Computed values

At the r2SCAN+SOC level, Cd substituting for Ir in IrO2 (Pa-3) (25% Cd) shows a density of states within about 0.4 eV of the Fermi level of 0.492 states/eV per atom.
At the HSE03 level, Ag substituting for Pd (site 2 of 2) in NaPd3Ge2 (Imma) (1 in 18) shows a density of states within about 0.4 eV of the Fermi level of 0.176 states/eV per atom.
At the r2SCAN level, a Fe_Co center (next to 10 Co and 2 Cu) in orthorhombic Co5Cu (Pmn21) (10% Fe) shows a density of states within about 0.4 eV of the Fermi level of 0.723 states/eV per atom, a spin polarisation near the Fermi level of -62.81 %, a net spin moment of the cell of 18.57 μB and a largest spin moment on one atom of 2.842 μB.
According to HSE06, a Cu_Pd center in monoclinic Na2PdNiO4 (P2/m) (16.7% Cu) has a density of states within about 0.4 eV of the Fermi level of 0.016 states/eV per atom, a net spin moment of the cell of 13 μB and a largest spin moment on one atom of 1.727 μB.
According to LDA, monoclinic Sc3GeTe2 (C2/c) has a density of states within about 0.4 eV of the Fermi level of 0.422 states/eV per atom.
According to PBEsol, a neutral Va_Ga center in triclinic MgAu8Ga2 (P-1) (33-atom cell) has a density of states within about 0.4 eV of the Fermi level of 0.265 states/eV per atom.
According to r2SCAN+D3(BJ)-ATM, a neutral Va_Zn center (5-fold site) in tetragonal Ca2Zn3GaGe4 (P-4m2) (30-atom cell) has a density of states within about 0.4 eV of the Fermi level of 0.243 states/eV per atom.
According to HSE06, MoSn5 (I4/mcm) has a density of states within about 0.4 eV of the Fermi level of 0.197 states/eV per atom.
According to MS-B86bl, Pd substituting for Ir in Y4IrIn (F-43m) (1 in 4) has a density of states within about 0.4 eV of the Fermi level of 0.844 states/eV per atom.
At the HSE06 level, a Pb_Sn center in orthorhombic TiNbZnSn (Pmmm) (1 in 8) shows a density of states within about 0.4 eV of the Fermi level of 0.373 states/eV per atom.
At the HISS level, monoclinic Rh9BiP5 (P2) (far pair) shows a density of states within about 0.4 eV of the Fermi level of 0.285 states/eV per atom.
According to HSE03, V substituting for Ti in TiTaW4 (Cmmm) (1 in 6) has a density of states within about 0.4 eV of the Fermi level of 0.609 states/eV per atom.
According to LAK, epsilon-Fe3Ge has a density of states within about 0.4 eV of the Fermi level of 0.540 states/eV per atom, a spin polarisation near the Fermi level of -35.46 % and a largest spin moment on one atom of 2.773 μB. In experiments on it, the ordered moment is 2 μB (hexagonal kagome, Mn3Sn type, for Fe).
According to PBEsol, orthorhombic Ni3Cu (Imm2) has a density of states within about 0.4 eV of the Fermi level of 1.398 states/eV per atom, a spin polarisation near the Fermi level of -52.78 % and a largest spin moment on one atom of 0.531 μB.
At the PBEsol level, a Cd_Al center (4-fold site) in orthorhombic LaAl (Cmcm) (6.25% Cd) shows a density of states within about 0.4 eV of the Fermi level of 0.702 states/eV per atom.
At the HSE06 level, orthorhombic CdZr3 (Fmmm) shows a density of states within about 0.4 eV of the Fermi level of 0.724 states/eV per atom.
According to vdW-DF-cx, tetragonal Ca2Ir4ZnGa3 (P-4m2) has a density of states within about 0.4 eV of the Fermi level of 0.388 states/eV per atom.
At the PBEsol level, a neutral Va_Sc center in tetragonal MgSc2Al9 (P4/mmm) (48-atom cell) shows a density of states within about 0.4 eV of the Fermi level of 0.365 states/eV per atom.
According to HSE06, a Mn_Co center in cubic FeCoNiAl (F-43m) (1 in 8) has a density of states within about 0.4 eV of the Fermi level of 0.168 states/eV per atom, a spin polarisation near the Fermi level of 33.13 % and a largest spin moment on one atom of 3.400 μB.
According to r2SCAN+D3(BJ)+SOC, a neutral H_i center in cubic Ta3Mo5 (Im-3m) (32-atom cell) has a density of states within about 0.4 eV of the Fermi level of 0.512 states/eV per atom.
According to r2SCAN, a neutral Hf_Ir center in tetragonal HfFeIr2Co2Ga2 (P-4m2) (32-atom cell) has a density of states within about 0.4 eV of the Fermi level of 0.445 states/eV per atom, a spin polarisation near the Fermi level of -6.51 %, a net spin moment of the cell of 21.11 μB and a largest spin moment on one atom of 3.016 μB.
According to PBEsol, cubic Nb3Mo (Fm-3m) has a density of states within about 0.4 eV of the Fermi level of 1.069 states/eV per atom.
At the r2SCAN level, a Pt_Ru center (site 1 of 2) in 9R-barium ruthenate (1 in 6) shows a density of states within about 0.4 eV of the Fermi level of 0.562 states/eV per atom.
At the LDA level, orthorhombic Ta5Nb7 (Cmmm) shows a density of states within about 0.4 eV of the Fermi level of 1.391 states/eV per atom.